With DFT (LDA), we obtain for tetragonal TiFe₂In in P4/mmm (↑↓↑↓ spin order) a magnetic moment per atom of 0.0 Bohr magnetons per atom.

With DFT (r2SCAN), we obtain for orthorhombic La₃Li₂Sn₂ in Immm (lattice parameters set to La₃Zn₂Sn₂ values) an average nearest-neighbour interatomic distance of 2.928 Å and an average distance from the Li site to its 3 nearest neighbors of 2.639 Å.

With MACE-MPA-0 (machine-learned potential), we obtain for FeInPb in Ima2 (remark: without LO-TO splitting) a highest-frequency Γ mode without LO–TO splitting of 153 1/cm.

Calculations on Pb3SnS2Se2 in Pmm2 (+1.5% uniaxial strain along [100], other dimensions held) with hybrid DFT (HSE06) yield a computed energy gap of 0.4 eV.

With hybrid DFT (HSE06), we obtain for Ag2HfWO6 in R3 a computed energy gap of 3.6 eV.

With hybrid DFT (HSE06), we obtain for Cd2SnGeP2Sb2 in C2 (on the lattice of Cd2SnGeP2As2) a computed minimum direct energy gap of 0.822 eV.

Calculations on rhombohedral RbYIn₂Br₆ in R3 (-1.6% biaxial strain parallel to (101̄0)) with hybrid DFT (HSE06) yield a c-axis length of 20.78 Å, a mass density of 3.615 g/cm3, an average nearest-neighbour interatomic distance of 2.944 Å, a shortest In–neighbor distance in the first coordination shell of 3.217 Å and a d_max from In to its first coordination shell of 3.531 Å.

With rSCAN, we obtain for cubic NaBa₂O₆Br in Fm3̄m an electron effective mass of 0.52 m0.

With LDA+U+SOC, we obtain for hexagonal EuMg₅ in P6/mmm a magnetic moment per atom of 1.2 Bohr magnetons per atom.

With GFN1-xTB (tight binding), we obtain for Pt7Pb in Fm-3m (on the lattice of Pt7Ge) a polycrystalline shear modulus in the Voigt-Reuss-Hill approximation of 17.14 GPa, an isotropic Young's modulus in the Voigt–Reuss–Hill (VRH) scheme of 50.26 GPa, a second-order elastic constant C11 of 279.3 GPa, a second-order elastic constant C12 of 232.8 GPa, a second-order elastic constant C44 of 13.95 GPa and a νH of 0.466.

In the lab, unstrained GaSb (zinc-blende, F-43m) shows a band gap of 0.68 eV (direct). Calculations on GaSb in Pa-3 (-1.6% biaxial strain in the (111) plane) with hybrid DFT (HSE06) yield a computed energy gap of 0.0 eV.

Calculations on triclinic Mo₂O₂ICl₇ in P1 (under an applied pressure of 1 GPa) with r2SCAN+rVV10 yield a d_max from Cl to its first coordination shell of 2.309 Å and a volumetric change of -5.469 %.

Calculations on rhombohedral Ca₆W₂N₆O in R3̄ with AM05 yield an electron effective mass of 1.51 m0.

Calculations on orthorhombic Zr₂Ni₃ in Cmce with hybrid DFT (HSE06) yield a ΔHf of -0.3 eV/atom.

With DFT (PBEsol), we obtain for orthorhombic AgFe₂SbTe₄ in Aem2 (+2.4% biaxial strain parallel to (001)) a magnetic moment per atom of 0.0 Bohr magnetons per atom.

Calculations on Ni12In2AlGa in I4/mmm with DFT (r2SCAN) yield a magnetic moment per atom of 0.2 Bohr magnetons per atom.

With OFR2, we obtain for monoclinic NbNi₃ in P2₁/m a computed energy gap of 0.0 eV.

With rev-vdW-DF2, we obtain for monoclinic gold(III) chloride (AuCl₃) in P2₁/c (under an applied pressure of 8 GPa) a computed minimum direct energy gap of 1.004 eV.

With DFT (PBEsol), we obtain for cubic ScPtCuGa in F4̄3m a volume of 15 A^3/atom.

Calculations on tetragonal Pt₄Zn₃Al in I4/mmm with DFT (PBEsol) yield a min. optical phonon freq. at Γ (imag. as negative) of 71.02 1/cm.

Calculations on hexagonal CaRh₅ in P6/mmm with PBEsol+SOC yield a density of states N(E) averaged over approximately EF ± 0.2 eV of 1.461 states/eV per atom.

With DFT (r2SCAN), we obtain for monoclinic CaPb₂Te₃ in C2/c (remark: doubtful) a mh* (harmonic average over directions) of 0.225 m0.

With BEEF-vdW, we obtain for orthorhombic Fe₂Pt₂Ni₃ in Cmmm (uniaxial [100] strain of +1%, laterally clamped) a magnetic moment per atom of 1.1 Bohr magnetons per atom.

In experiments on BaAu5 (P6/mmm), the volume is 21.23 Å³/atom (diffraction). With hybrid DFT (HSE06), we obtain for hexagonal BaAu₅ in P6/mmm a volume of 23 A^3/atom.

With DFT (r2SCAN), we obtain for orthorhombic Mg₂Cd₂TeSe₃ in Fmm2 a volume of 29 A^3/atom.

Calculations on triclinic C₈H₁₂P₄ in P1̄ with r2SCAN+D3(BJ) (remark: doubtful) yield a mh* (harmonic average over directions) of 1.336 m0.

Calculations on rhombohedral Na₂Sb₂SeS₃ in R3̄m with MS-B86bl (remark: doubtful: it includes the strain energy of another functional's geometry) yield a total energy with respect to the Pm-ordered phase of 3.453 meV atom⁻¹.

Calculations on triclinic CuCrCl₃Br in P1 with DFT (r2SCAN) (remark: not the ground state) yield a magnetic moment per atom of 0.0 Bohr magnetons per atom.

Calculations on Li2InGaSe2Te2 in P1 with DFT (PBEsol) yield a ΔHf of -0.7 eV/atom.

With r2SCAN+D3(BJ), we obtain for triclinic C₁₈H₁₀Cl₂O₂S₂ in P1̄ (under uniaxial strain of -1.2% in the [100] direction) a d_max from H to its first coordination shell of 1.091 Å.

Calculations on CaFeSn in P4/nmm with PET-OMat-S (machine-learned potential) (remark: without LO-TO splitting) yield a highest-frequency Γ mode without LO–TO splitting of 203 1/cm.

With DFT (PBEsol), we obtain for tetragonal Sc₃Pd₂Hg in P4/mmm a min. optical phonon freq. at Γ (imag. as negative) of 61.55 1/cm.